DFT results

| formula | space group | case | lab value | functional | remark | result |
|---|---|---|---|---|---|---|
| monoclinic YZr5N6 (yttrium zirconium nitride) | No. 12 | - | - | r²SCAN | - | bulk modulus 246 GPa |
| hexagonal Lu2OsIr3 intermetallic | No. 194 | - | - | r²SCAN | - | root-mean-square Fermi velocity 3.23 10⁵ m/s; plasma frequency along a 3.13 eV; plasma frequency along b 3.13 eV; plasma frequency along c 4.51 eV |
| tetragonal RuZn8Si7Sb16 | No. 82 | (001) slab | - | r²SCAN | may be polar | surface energy 0.64 J/m2 |
| 8H-SiC | - | Cu substitutional on Si | - | the study of a defect (r2SCAN, along one configuration coordinate) | - | width of the defect's emission band at half its height, at 300 K 0.33 eV; defect's Huang-Rhys factor 2.3 |
| C6H9AsO6 | R3c | - | - | r2SCAN+rVV10 | - | lattice energy 119.9 kJ/mol |
| rhombohedral Zr6AlN (zirconium aluminum nitride) | No. 148 | - | - | r²SCAN | - | bulk modulus 112 GPa |
| tetragonal Ga4SnSb2Te | No. 121 | Zn interstitial | - | r2SCAN+rVV10 | with one Ga atom pushed out of its site | voltage for one added Zn atom -0.67 V; volume that one added Zn atom takes up 15.9 Å³ |
| monoclinic La2Al7 intermetallic | No. 12 | (10-1) slab | - | r²SCAN | - | surface energy 0.98 J/m2 |
| orthorhombic Ni5Al6 intermetallic | No. 71 | (001) slab, no spin | - | r²SCAN | - | surface energy 1.82 J/m2 |
| baddeleyite-type NbON | - | - | NbON (P21/c): band gap 2.1 eV (film) | DD-r2SCANH with spin-orbit coupling | - | calculated band gap 2.72 eV |
| orthorhombic CaCdO2 (calcium cadmium oxide) | No. 62 | no spin | - | r²SCAN | - | volume 13.4 Å³/atom |
| zircon-type TmCrO4 | - | - | - | HSE06 | 4f moments left out | net moment 0.17 μB/atom |